Calculated properties

1. pair of neutral Ge and Se atoms in vacuum, lowest-lying state found, measured from the free-atom dissociation limit: scalar-relativistic CCSD(T) (remark: not checked against measurements) interaction energy (0.7 Å apart) 554.5 eV, interaction energy (0.8 Å apart) 313.0 eV, interaction energy (0.9 Å apart) 185.4 eV, interaction energy (1 Å apart) 114.3 eV, interaction energy (1.1 Å apart) 72.04 eV, interaction energy (1.2 Å apart) 45.31 eV
2. AlHF₂/NiAl(110) with mixed Al/Ni termination: RPBE//rev-vdW-DF2 (remark: the same calculation in rev-vdW-DF2 missed its lab check) adsorption energy (negative if bound) -1.32 eV, formation energy (against Al(s), HF(g) and H2(g)) -3.40 eV
3. HCO adsorbed on Mo(110): RPBE//rev-vdW-DF2 (remark: the same calculation in rev-vdW-DF2 missed its lab check) formation energy (against CH4(g), H2O(g) and H2(g)) 0.96 eV
4. Ta₂N (ditantalum nitride) in #162, Hᵢ migration, at the highest-energy saddle point for 3D diffusion, H coordinated by 4 Ta and 3 N: r2SCAN Bader charge of H -0.61 e, Bader volume of H 3.9 Å³
5. pair of neutral Kr and Ag atoms in vacuum, lowest state found, impact parameter b = 0, vs. Ecm: scalar-relativistic MP2 (remark: not checked against measurements) distance of closest approach (at 3000 eV) 0.4707 Å
6. reaction Co(Me-amd)2(g) + 4 SiH3Cl(g) → CoSi2(s) + HMe-amd(g) + CH3NCNCH3(g) + 2 SiCl2(g) + 1/2 C2H4(g) + 6 H2(g), HMe-amd: N,N'-dimethylacetamidine, Me-amd: N,N'-dimethylacetamidinate: ωB97M(2) with measured sublimation enthalpies and rev-vdW-DF2's formation energy of the solid (remark: the same calculation in ωB97M-V missed its lab check) reaction enthalpy at 298 K 1.88 eV
7. amorphous ternary oxide containing indium and zinc in a mole ratio of 1 to 1, O atom (of a hydroxyl; neighbours In at 2.12 Å (which has 5 O), In at 2.16 Å (5 O), Zn at 2.46 Å (5 O); H at 1.040 Å; 1.04 Å from the defect) at interstitial H (charge +1; as a hydroxyl; nearest metals Zn at 2.4 Å, In at 2.5 Å, Zn at 2.6 Å, In at 2.7 Å and Zn at 2.7 Å): r2SCAN with a full core hole (remark: such values missed their lab check; a learned potential made the glass; includes a lasting rearrangement of the glass) shift of the onset of the O K-edge absorption (relative to the same atom without the defect) 1.53 eV, shift of the centroid of the O K-edge absorption (relative to the same atom without the defect) 1.45 eV
8. gas-phase reaction Ta(NH₂)₅⁻ → Ta(NH₂)₄ + NH₂⁻: ωB97M-V//ωB97X-D3(BJ) (remark: not checked against measurements) dissociation energy at 0 K 2.92 eV
9. pair of neutral In and Bi atoms in vacuum, lowest state found, impact parameter b = 0, vs. Ecm: scalar-relativistic ωB97M-V (remark: not checked against measurements) distance of closest approach (at 300 eV) 1.040 Å, distance of closest approach (at 1000 eV) 0.778 Å, distance of closest approach (at 3000 eV) 0.571 Å
10. hydroxylated α-Al2O3(0001), with 15.3 bridging OH per nm², B atom (in BCl; bonded to Cl, and to 2 O of the surface) of the adsorbed product of the step O-H* + O-BCl2* → (O)2BCl* + HCl (earlier: BCl3 binds at O-H and loses Cl as HCl), coverage 0.73 per nm²: r2SCAN on r2SCAN+rVV10 geometries (remark: the product may have lower forms) Bader charge of B (ground state) 2.28 e, Bader charge of B (with the core hole, counting its charge) 1.66 e, adsorbate's gain of Bader electrons with the core hole (which overstates the charge transfer) 0.93
11. La₂Ni₂I in #187: r2SCAN (remark: without dispersion, so weakly bound layers or chains may lie too far apart) lattice constant a 4.121 Å, lattice constant c 8.880 Å [experimental value: a = 4.139, c = 8.814 Å (296 K, X-ray diffraction)]
12. amorphous SiO₂ surface bearing 1.4 free OH groups per square nanometer, etch step (*O)2SiF2 + HF(g) + HF(g) → (*O)SiF3 + *OH + HF(g) (HF breaking the Si-O back bond, with a second HF as the proton's relay; once the site has reacted with 1 HF), fourfold-coordinated Si, initially 1.58/1.58 Å from its F neighbors and 1.59/1.60 Å from its O neighbors, 1.60 Å bond dissociates, 1.45 nm² simulation cell: rev-vdW-DF2//r2SCAN+rVV10 (remark: not checked against measurements; a lower adsorbed state, with the proton already passed, may exist; one patch of a glass that a learned potential made; one site of one small amorphous model; the surface is metastable, as it has a lower form) co-adsorption energy of both molecules before reaction (negative if bound) -0.87 eV
13. amorphous In-Ga-Zn oxide (In:Ga:Zn = 4:1:1), O atom (bonded to 3 In and 1 Ga; 2.55 Å from the defect) at interstitial H (charge -1; as a hydroxyl; nearest metals Ga at 2.4 Å, In at 2.6 Å, In at 2.7 Å, In at 2.8 Å and In at 3.2 Å): LAK on r2SCAN geometries (remark: such values missed their lab check; a learned potential made the glass; metals trap two of the electrons, and in HSE06 such forms are almost never as stable as charge +1; includes a lasting rearrangement of the glass) quadrupole coupling C_Q of ¹⁷O 2.24 MHz
14. polar orthorhombic HfO₂ with Ce substituting for 3.12% of the cations, zero stress, single Hf₃₁CeO₆₄ SQS, homogeneous polarization switching via the tetragonal phase: r2SCAN+rVV10 volume per cation site (at the transition state) 33.36 Å³, theoretical band gap (at the transition state) 2.70 eV
15. amorphous InGaZnO₄, O atom (bonded to 2 Ga and 1 Zn; 2.87 Å from the defect) at an O vacancy (charge 0; the missing O was bonded to 3 In and 1 Ga; nearest metals Ga at 1.4 Å, In at 1.9 Å, In at 2.2 Å, In at 2.6 Å and Ga at 3.4 Å): LAK on r2SCAN geometries (remark: such values missed their lab check; a learned potential made the glass) quadrupole coupling C_Q of ¹⁷O 5.33 MHz
16. second transition state in the aqueous cleavage of the Al-O bond of Al(OH)2(H2O)-OSi(OH)3 (a cluster model of a silicate of Al) by HBr, 3 further explicit waters, etchant at 1 mol/L, its parts already together, a path on which the metal first binds the new group; at this point: Al-O breaks: ωB97M-V/SMD//B3LYP-D4 Al-O Wiberg bond order (bond to the leaving group) 0.15, intrinsic atomic orbital charge on the central Al 1.34 e, intrinsic atomic orbital charge on the leaving O -0.87 e
17. aqueous cleavage of the Ge-Ge bond of Ge(GeH3)(OH)2-GeH3 (a cluster model of germanium) by water (helped by F⁻), 3 added explicit waters, c(etchant) = 1 mol/L, associative path instead of the lowest path located: PBE0-D3(BJ)/SMD//B3LYP-D4 (remark: this method missed its lab check; ωB97M-V's barriers for Ge and SiGe are far above those from measured etch rates) Gibbs energy barrier at 25 °C (largest rise from the reactants or any minimum reached first) 112.4 kJ/mol
18. Pca2₁ ZrO₂ with Y on 6.25% and Ta on 6.25% of the cation sites, (001) film, εxx = εyy = 0%, single SQS cell (Zr₂₈Y₂Ta₂O₆₄): r2SCAN+rVV10 (remark: not checked against measurements) mean static permittivity (at fixed strain) 25.4, static permittivity normal to the film (at fixed strain) 27.1, mean optical permittivity 5.04, static permittivity along the long axis a (at fixed strain) 21.7, static permittivity along b (at fixed strain) 27.5, static permittivity along the polar axis c (at fixed strain) 27.1
19. O-site vacancy in 1:3 In:Zn amorphous oxide (cation atomic ratio), mean over O[1In+4Zn] environments: r2SCAN (remark: a learned potential made the glass; not checked against measurements) energy relative to the average O site (charge +2) 0.03 eV
20. SiO₂ on biaxially strained Si₀.₇₅Ge₀.₂₅(001) (in-plane lattice constant of Si), Si dangling bond (backed by two Si and one Ge, a model of the Pb1 centre) near the interface, 1.0 Å into the Si0.75Ge0.25 from interface 1, total charge 0, reaction: Si-H + HF → Si-F + H2: HISS (remark: one path at one site in one model; the reactants have a lower arrangement; not checked against measurements) forward barrier 1.76 eV
21. gas-phase reaction La(OAc)3 → La(OAc)2 + OAc: a collision-limit estimate on r2SCAN-D4//PBE0-D3(BJ) (remark: not checked against measurements; the functionals disagree widely) log10 of an upper bound on the high-pressure rate constant in s⁻¹ (200 °C) -40.5, log10 of an upper bound on the high-pressure rate constant in s⁻¹ (300 °C) -30.1, log10 of an upper bound on the high-pressure rate constant in s⁻¹ (400 °C) -22.7
22. splitting of chemisorbed C₂H₄ into adsorbed CH₂CH and a hydrogen adatom on Si-terminated MoSi₂(112) with the tetragonal structure: harmonic transition-state theory on optB88-vdW//rev-vdW-DF2 (remark: the same calculation in rev-vdW-DF2 missed its lab check on barriers; the surface itself rearranges) log10 of the forward rate constant in s⁻¹ (200 °C) 1.0, log10 of the forward rate constant in s⁻¹ (300 °C) 3.1, log10 of the forward rate constant in s⁻¹ (400 °C) 4.5, log10 of the backward rate constant in s⁻¹ (300 °C, per site at unit coverages) 1.9, log10 of the reaction probability per collision from the gas (300 °C) -3.2
23. LuTe₃ (lutetium tritelluride) in #63, r2SCAN-relaxed structure, a < c < b: r2SCAN (remark: without dispersion, so weakly bound layers or chains may lie too far apart) ballistic conductance per area (across the (111) plane) 0.413 ×10¹⁵ S/m²
24. first intermediate in the aqueous cleavage of the B-O bond of B(OH)F-OSi(OH)3 (a cluster model of borosilicate glass) by water (helped by H3PO4), 3 further explicit waters, etchant at 1 mol/L, associative path; at this point: adduct: ωB97M-V/SMD//B3LYP-D4 B-O Wiberg bond order (bond to the leaving group) 0.82, intrinsic atomic orbital charge on the central B 0.97 e, intrinsic atomic orbital charge on the leaving O -0.89 e
25. baddeleyite-type hafnium oxide, C_Hf, uncharged defect, carbon relaxed away from the ideal site, effectively an interstitial with an adjacent vacancy: PBEsol distance from C to Hf (the nearest Hf among the neighbors of C and of its starting site) 2.56 Å, stretching force constant between C and Hf (the nearest Hf among the neighbors of C and of its starting site) 7.9 eV/Å², distance from C to O (the 5th nearest O among the neighbors of C and of its starting site) 3.09 Å, stretching force constant between C and O (the 5th nearest O among the neighbors of C and of its starting site) -0.9 eV/Å², distance from C to O (the 6th nearest O among the neighbors of C and of its starting site) 3.23 Å, stretching force constant between C and O (the 6th nearest O among the neighbors of C and of its starting site) -0.9 eV/Å²
26. amorphous Ga-Zn oxide (Ga:Zn = 2:1), Ga atom (neighbours O at 1.81, 1.81, 1.92 and 1.93 Å; nearest metal Zn at 2.85 Å; 3.94 Å from the defect) at an O vacancy (charge +1; the missing O was bonded to 2 Ga and 1 Zn; nearest metals Zn at 1.6 Å, Ga at 1.7 Å, Ga at 2.7 Å, Ga at 3.2 Å and Ga at 3.5 Å): r2SCAN (remark: a learned potential made the glass; this form is never the stable one in HSE06) net s spin on the atom (in its PAW sphere) -0.001 electrons, net p spin on the atom (in its PAW sphere) -0.001 electrons, net d spin on the atom (in its PAW sphere) 0.001 electrons
27. gaseous OtBu, name: tert-butoxyl radical: ωB97M-V//ωB97X-D3(BJ) O 2p share of the extra electron's orbital in the relaxed anion 81 %, C 2p share of the extra electron's orbital in the relaxed anion 11 %, root-mean-square radius of the extra electron's orbital in the relaxed anion 1.4 Å
28. RuAl (ruthenium aluminide) in #221, Mg_Al: r2SCAN (remark: not checked against measurements) solution energy (against bulk Mg and bulk Al) 1.94 eV
29. gas-phase reaction CoCp(CO)2 + C6H5OH → Co(OC6H5)(CO)2 + CpH, second reactant: a molecular model of a phenolic hydroxyl; surface modeled: an oxidised carbon mask, or a resist: transition-state theory with Eckart tunneling on ωB97M-V//ωB97X-D3(BJ) (remark: not checked against measurements; needs a change of spin, so may be far slower) log10 of the rate constant in cm³ molecule⁻¹ s⁻¹ (100 °C, triplet path, high-pressure limit) -26.4, log10 of the rate constant in cm³ molecule⁻¹ s⁻¹ (200 °C, triplet path, high-pressure limit) -23.9, log10 of the rate constant in cm³ molecule⁻¹ s⁻¹ (300 °C, triplet path, high-pressure limit) -22.3, log10 of the rate constant in cm³ molecule⁻¹ s⁻¹ (400 °C, triplet path, high-pressure limit) -21.1
30. gas-phase reaction CH2CHCCH → CHCHCCH + H: RPBE//PBE0-D3(BJ) (remark: not checked against measurements) reaction enthalpy at 298 K 445.8 kJ/mol
31. single Cu atom on free-standing monolayer 1H-WS₂ with a V_WS3 vacancy complex (one W and three neighbouring S, cut from the upper face), saddle-point geometry for through-sheet diffusion: r2SCAN+rVV10 height above the sheet's mid-plane -0.30 Å, Bader charge of Cu 0.41 e, Hirshfeld moment of Cu 0.05 μB, net spin moment 1 μB, shortest Cu-S distance 2.18 Å, shortest Cu-W distance 2.90 Å
32. Si(100)-(2×1) with one OH and one H on each dimer, all OH on the same side of the dimer row, etch step (*Si)2(*SiH)Si(OH) + HCl(g) → (*Si)2SiCl(OH) + *SiH2 (HCl breaking the Si-Si dimer bond), 1.18 nm² supercell: RPBE//r2SCAN+rVV10 (remark: r2SCAN+rVV10 missed its lab check on barriers) activation barrier (from the adsorbed state) 1.18 eV, transition-state energy (relative to the separated reactants) 1.03 eV, reverse barrier 1.24 eV